Computed values

HSE06 gives K3Sb4O10(BO3) in P-1 a calculated bandgap energy of 3.97 eV.
HSE06 gives AgZnF3 in R-3c a calculated bandgap energy of 3.74 eV.
Experimentally, Ta2C (P-3m1) has a linear thermal expansion coefficient of 7.8 10⁻⁶/K. r2SCAN, fully quasi-harmonic gives alpha-Ta2C in P-3m1 an orientationally averaged coefficient of linear thermal expansion αL at 300 K from fully quasiharmonic r²SCAN calculations of 4.5 10⁻⁶/K.
r2SCAN with independent particles and HSE06's gap, at long wavelengths predicts that CaBr2O4 in C2/m (gap: HSE06, wavelength: 589, thickness: 500) has an index of refraction n(λ → ∞) at the independent-particle level of 2.00 and a zero-frequency birefringence at the independent-particle level of 0.570.
HSE06 gives AuBI4 in P-42c a calculated bandgap energy of 2.86 eV.
optB86b-vdW predicts that SnGeS2 in Pmn21 has a volume per atom of 22.5 Å3/atom.
r2SCAN+rVV10 predicts that BaMo2As2 in P-6m2 has a theoretical density of 6.09 g/cm3, a decomposition energy (negative if stable) of 65 meV atom⁻¹, a cohesive energy of the solid of 4.72 eV atom⁻¹ and a density of states at the Fermi level of 0.43 per eV per atom.
r2SCAN predicts that LaIr2B2C in I4/mmm has a net magnetization of 0.00 μ_B/atom.
PBEsol predicts that Li2MgIrSi in R3m has a smallest principal value of the phonon-limited resistivity tensor at 300 K of 7.52 micro-ohm cm, a ratio of the resistivity along the least conductive direction to that along the most conductive of 15.91, a phonon-limited electrical resistivity at 77 K from the Ziman formula of 1.53 micro-ohm cm, a temperature coefficient of resistivity (TCR) due to electron-phonon scattering at 300 K of 0.39 % per K, a Drude relaxation time at 300 K of 19.6 fs and a ħω_p (PBEsol) of 4.78 eV.
r2SCAN+rVV10 gives CaInTeI2 in P-3m1 a formation enthalpy of -1.28 eV atom⁻¹.
r2SCAN predicts that FeNiSi2 in P2_1 has a volume per atom of 10.8 Å3/atom.
DD-r2SCANH gives Li2Ca4Si2O9 in I-42m a difference between the lowest direct and fundamental band gaps (E_dir − Eg) in DD-r2SCANH of 0.00 eV.
r2SCAN, quasi-harmonic to first order predicts that Tm6Zn23 in Fm-3m has a r²SCAN orientation-averaged coefficient of linear thermal expansion at 300 K of 16.8 10⁻⁶/K, a r2SCAN average linear TEC in the range 300–1000 K of 17.3 10⁻⁶/K, a mode-averaged Grüneisen parameter at 300 K calculated with the r²SCAN functional of 1.82 and an αV BT (300 K, r²SCAN) of 4.41 MPa/K.
PBEsol gives Ca3Rh2H9 in P-3m1 a net magnetization of 0.00 μ_B/atom.
When NbN (NaCl type, Fm-3m) is measured, the density is 8.4 g/cm³ and the cohesive energy is 7.49 eV per atom. r2SCAN predicts that WC-type niobium nitride in P-6m2 has a theoretical density of 8.17 g/cm3, a decomposition energy (negative if stable) of 6 meV atom⁻¹, a cohesive energy of the solid of 6.94 eV atom⁻¹ and a density of states at the Fermi level of 0.08 per eV per atom.
r2SCAN gives LiAl4 in P-3m1 a theoretical density of 2.35 g/cm3, a decomposition energy (negative if stable) of 79 meV atom⁻¹ and a density of states at the Fermi level of 0.40 per eV per atom.
PBEsol, harmonic gives half-Heusler HfIrSb (element: Sb) a PBEsol frequency of the lowest zone-center optical mode (imaginary given as negative) of 163 cm⁻¹, a PBEsol maximum zone-center phonon frequency without the nonanalytic term of 178 cm⁻¹, a minimum phonon wavenumber over wave vectors that double the unit cell (DFT-PBEsol, negative when imaginary) of 85 cm⁻¹, a largest imaginary phonon frequency from PBEsol (shown as negative, 0 if none) of 0 cm⁻¹, an upper edge of the PBEsol phonon spectrum of 207 cm⁻¹ and a mean vibrational frequency calculated with the PBEsol functional of 144 cm⁻¹.
r2SCAN+rVV10 predicts that K2Na6Ni3Ga4 in P-3m1 has a volume per atom of 30.2 Å3/atom.
r2SCAN+rVV10 gives CaCuSi in P6_3/mmc a theoretical density of 3.67 g/cm3, a decomposition energy (negative if stable) of 20 meV atom⁻¹, a cohesive energy of the solid of 4.14 eV atom⁻¹ and a density of states at the Fermi level of 0.59 per eV per atom.
r2SCAN predicts that Tl2MgF4 in I4/mmm has a theoretical density of 7.40 g/cm3, a decomposition energy (negative if stable) of -6 meV atom⁻¹ and a cohesive energy of the solid of 4.08 eV atom⁻¹.
r2SCAN, from the optical spectrum gives LiPtBi in F-43m (wavelength: 633, thickness: 10) a Drude plasma frequency of 6.49 eV.
r2SCAN+rVV10 gives AgBrCl in I4/mmm a formation enthalpy of -0.36 eV atom⁻¹.
Experimentally, V2O5 (Pmmn) has a smallest direct gap of 2.3 eV (powder, diffuse reflectance). HSE06 predicts that B-V2O5 in C2/c has a calculated minimum direct band gap of 2.83 eV.
r2SCAN+rVV10 predicts that NaBaAs in F-43m has a calculated EP at the smallest direct gap of 0.27 eV.